rhombohedral InGaS$_{3}$ [R$\bar{3}$], [0001] axis strained uniaxially by -0.75%; MACE-MPA-0 (machine-learned potential); V/N: 21 Å3/atom
monoclinic ordered Mg$_{0.375}$Zn$_{0.625}$O [Pm]; DFT-PBEsol; V/N: 12 Å3/atom
rhombohedral HgPSe$_{2}$ [R$\bar{3}$m]; DFT-PBE; V/N: 22 Å3/atom
monoclinic In$_{5}$GaNAs$_{5}$ [Cm]; DFT-PBEsol; V/N: 25 Å3/atom
monoclinic Nb$_{2}$W$_{2}$Se$_{7}$Te [Cm]; DFT (LDA); V/N: 21 Å3/atom
monoclinic In$_{2}$AlPAs$_{2}$ [Cm], P = 4 GPa; MACE-MPA-0+D3(BJ) (machine-learned potential); V/N: 24 Å3/atom
rhombohedral Zn$_{2}$SnGeO$_{6}$ [R3], biaxial ε$_{∥}$ = +2.25%, (0001) plane; MACE-MPA-0 (machine-learned potential); V/N: 11 Å3/atom
orthorhombic BC$_{2}$N [P222$_{1}$]; PW91; V/N: 6 Å3/atom
hexagonal Ni$_{2}$In, P = 6 GPa; PET-OMat-S (machine-learned potential); V/N: 13 Å3/atom; vs measured: Ni2In (P63/mmc) at ambient pressure: volume = 12.97 Å³/atom (diffraction)
cubic PtAs$_{2}$ [Pa$\bar{3}$]; WC; V/N: 18 Å3/atom; vs measured: volume = 17.70 Å³/atom (diffraction)
tetragonal NiSi$_{2}$ [I4/mmm]; PET-OMat-S (machine-learned potential); V/N: 13 Å3/atom; vs measured: NiSi2 (Fm-3m): volume = 13.17 Å³/atom (diffraction)
monoclinic Hf$_{3}$ZrTi$_{4}$Si$_{8}$ [Pm]; PET-OMat-S (machine-learned potential); V/N: 16 Å3/atom
tetragonal BaSrZr$_{2}$O$_{6}$ [P4/mmm]; DFT-PBE; V/N: 15 Å3/atom
Pb2TiTaO6 [P4/mmm]; DFT-PBEsol; V/N: 13 Å3/atom
trigonal ordered In$_{0.5}$Sc$_{0.5}$N [P3m1], P = 6 GPa; DFT (LDA); V/N: 14 Å3/atom
tetragonal ordered In$_{0.25}$Ga$_{0.75}$N [P$\bar{4}$m2], biaxial ε$_{∥}$ = +1.2%, (001) plane; GFN1-xTB (tight binding); V/N: 14 Å3/atom